{"compound": "cubic LiPt₂ intermetallic", "space_group": "Fd3̄m", "method": "r²SCAN", "cell volume per atom [A^3/atom]": 16.8, "measured": "volume 18.29 Å³/atom (diffraction)"}